According to PET-OMat-S (machine-learned potential), distrontium stannate (space group Pbam) has a volume per atom of 15 Å3/atom.
At the DFT (LDA) level, NiAs-type niobium(II) sulfide (started as NiAs type) shows a volume per atom of 15 Å3/atom. In the lab, NbS (P63/mmc) shows a volume of 15.42 Å³/atom (diffraction).
At the DFT-PBEsol level, La3Se2SF3 (space group R32) (remark: doubtful) shows a total (electronic + ionic) dielectric constant of 19.
At the DFT-r2SCAN level, Zr2SnN (zirconium tin nitride) (space group P63/mmc) shows a mass per unit volume of 7.563 g/cm^3, a mean NN distance of 2.480 Å, a cell parameter a of 3.305 Å, a lattice parameter c of 14.63 Å and an avg. NN distance at the Zr site (3 neighbors) of 2.283 Å.